Computed values

| Formula | Symmetry | Case | Theory | Remark | Result | measured |
|---|---|---|---|---|---|---|
| ordered In₀.₅Al₀.₅N | R3̄m | (0001)-plane biaxial strain: +2.4% | DFT-HSE06 | - | theoretical smallest direct gap 3.075 eV | In0.5Al0.5N (alloy, wurtzite, P63mc): optical gap = 2.56 eV (film, sputtered on sapphire, degenerate n-type 10^20-10^21 cm-3, Burstein-Moss shifted) |
| Li₄RbCsF₆ | Cmmm | - | PBEsol+D3(BJ) | - | theoretical smallest direct gap 7.072 eV | - |
| GaAgMg₂Te₄ | I4̄2m | +3% strain applied along the [001] axis | AM05 | - | theoretical smallest direct gap 1.203 eV | - |
| AlBN₂ | Cm | biaxially strained by +1% in the (010) plane, cell otherwise fixed | DFT-HSE06 | - | theoretical smallest direct gap 3.982 eV | - |
| BaSrAg2P2 | P-3m1 | -3.6% biaxial strain in the (0001) plane, other dimensions held | DFT-HSE06 | - | theoretical smallest direct gap 1.146 eV; energy relative to the unstrained cell 37.91 meV/atom; mean in-plane stress, positive in tension -7.862 GPa | - |
| CsHgInCl6 | P312 | - | HSE12 | - | theoretical smallest direct gap 4.642 eV | - |
| PbGeO₄ | P4̄2₁m | - | r2SCAN+rVV10 | doubtful: the gap is so narrow that the bands may be crossed or inverted | theoretical smallest direct gap 0.049 eV | - |
| orthorhombic SiS2 | Ibam | - | HSE06+D3(BJ) | - | theoretical smallest direct gap 4.264 eV | - |
| zinc-blende magnesium selenide | - | (001)-plane biaxial strain: -1.2% | M11-L | - | theoretical smallest direct gap 3.459 eV | unstrained MgSe (zinc blende, F-43m): band gap = 4.05 eV (300 K) |
| AlGa₃P₂Sb₂ | Cmm2 | uniaxial [001] strain of +4.5%, laterally clamped | r2SCAN+rVV10 | - | theoretical smallest direct gap 0.427 eV | - |
| GePb₂Te₃ | P3̄m1 | at 4 GPa | CAM-B3LYP | - | theoretical smallest direct gap 3.126 eV | - |
| ordered Si₀.₂₅Ge₀.₇₅O₂ | P4̄ | (001)-plane biaxial strain: +2.4% | r2SCAN50 | - | theoretical smallest direct gap 10.08 eV; energy relative to the unstrained cell 2.440 meV/atom; mean in-plane stress, positive in tension 1.034 GPa | - |
| h-boron nitride | - | at 4 GPa | DFT-HSE06 | - | theoretical smallest direct gap 5.779 eV | BN (hexagonal (layered), P63/mmc): smallest direct gap = 6.42 eV (film, 300 K, photocurrent excitation spectroscopy) |
| Ba₂H₃Br | P3̄m1 | [112̄0]–[11̄00] shear strain: +4.5% | GW (G0W0@PBE) | - | theoretical smallest direct gap 3.849 eV | - |
| BaP | P6̄2m | - | DFT-HSE06 | - | theoretical smallest direct gap 1.338 eV | - |
| Rb3KS2 | P-4m2 | - | DFT-HSE06 | - | theoretical smallest direct gap 2.999 eV; hole mass (harmonic mean over directions) 2.662 m_e | - |